Simulation summary

Compound	Space group	Case	Method	Remark	Result	lab value
Nb₂CN	P6₃/mmc	Cl_C, on 1 of 8 sublattice sites	r2SCAN	-	DOS within ~0.4 eV of EF 0.393 states/eV per atom	-
Y₂TeSe	R3m	P_Se, on 1 of 7 sublattice sites	MS-B86bl	doubtful: it includes the strain energy of another functional's geometry	ΔE_sub -0.24 eV	-
ZrSe₂	P6₃mc	isolated sheet, 3 ML	HSE06+D3	-	calculated minimum direct band gap 1.804 eV; hole effective mass (harmonic mean over directions) 0.197 m0	bulk ZrSe2 (P-3m1): smallest direct gap = 1.61 eV
YPt₂Cu₂	I4/mmm	neutral Cuᵢ, calculated in a cell of 25 atoms	vdW-DF-C09	-	DOS within ~0.4 eV of EF 0.377 states/eV per atom	-
Ag₃Cu₄	I4mm	-	PET-MAD-S 1.6 (machine-learned potential)	-	heat of formation 0.08 eV/atom	-
Y₂V₂O₇ (110) surface	C2/m	16.0 Å thick layer	HISS	doubtful: the cells may be in different spin or electronic states, so their differences needn't come from the stated change	calculated bandgap energy 1.92 eV	-
MnCoSe₂	P4̄m2	isolated sheet, 2 ML	rVV10	doubtful	workfunction 4.42 eV	-
HgTlInPbBr₄	Cm	-	SevenNet-l3i5 (machine-learned potential)	doubtful: it relaxed to a cell whose proportions differ from the given one's by over 8%	volume per atom 39.5 Å³/atom	-
Nb3CoC4	Pm-3m	-	PBEsol+SOC	-	DOS within ~0.4 eV of EF 0.507 states/eV per atom; largest single-site spin moment (m_max) 0.282 μB; largest single-atom μ_orb (magnitude) 0.019 μB	-
TiPtSe₄	-	In_Ti in a sheet, on 1 of 6 sublattice sites	PET-OMAD-S (machine-learned potential)	-	ΔE_sub 2.93 eV	-
AuCu₄	I4/mmm	-	OFR2	-	DOS within ~0.2 eV of EF 0.301 states/eV per atom	-
Sc₆P₂Te₃S	P1̄	-	HSE06	-	DOS within ~0.4 eV of EF 0.346 states/eV per atom	-
ScCoGe (101̄0) surface	P6̄2m	22.0 Å thick layer	r2SCAN	-	DOS within ~0.2 eV of EF 0.615 states/eV per atom	-
SrRu2IrGa4	R-3m	Pt substituting for Ir, 1 in 4	optB88-vdW	-	DOS within ~0.4 eV of EF 0.525 states/eV per atom	-
Mg₂FeTaO₆	R3	Mn_Fe, on 1 of 4 sublattice sites	r2SCAN	not the ground state	ΔE_sub -0.81 eV	-
Ta₃TiC₄ (112̄0) surface	R3̄m	7.8 Å thick layer	HSE06	-	DOS within ~0.2 eV of EF 0.245 states/eV per atom	-
Fe2Pt3	Fdd2	-	PBEsol	-	volume per atom 14.0 Å³/atom	-
Ru₃PtPd₂Si₃	Pm	neutral V_Ru (next to 3 Pd, 2 Pt, 3 Ru and 5 Si), 36-atom cell, chemical potentials of the pure elements	MS0	doubtful: it includes the strain energy of another functional's geometry	defect formation energy 0.70 eV	-
AgAlO₂	P6₃/mmc	Li_Al, on 1 of 8 sublattice sites	r2SCAN	-	lattice parameter a 2.894 angstrom; lattice parameter c 12.11 angstrom; mean distance between the dopant and its 6 nearest neighbours 2.011 angstrom; relative change in volume per atom -0.271 %	-
YHf₂Zr₃N₆ (100) surface	C2/m	20.6 Å thick layer	PBEsol	-	surface energy σ 1.71 J/m2	-
La₂SnI₂	P3̄m1	-	PET-OMat-S+D3(BJ) (machine-learned potential)	-	GH 9.93 GPa; isotropic Young's modulus in the Voigt–Reuss–Hill (VRH) scheme 25.70 GPa; C11 36.23 GPa; C12 14.22 GPa; C13 14.45 GPa; C33 29.43 GPa	-
Sn4Ge3Si9	Pm	neutral Ge interstitial, 32-atom cell, from the pure elements	r2SCAN	doubtful	defect formation energy 3.50 eV	-
FeIn₂Se₄	I4̄2m	Ag_Fe, on 1 of 5 sublattice sites	r2SCAN	-	DOS within ~0.4 eV of EF 0.176 states/eV per atom; spin polarization ratio near the Fermi energy -75.64 %; net spin magnetic moment per cell 17 μB; largest single-site spin moment (m_max) 3.532 μB	-
V₂AlC	R3m	-	r2SCAN	-	calculated bandgap energy 0.00 eV	V2AlC (MAX phase): band gap = 0 eV (metallic, no gap)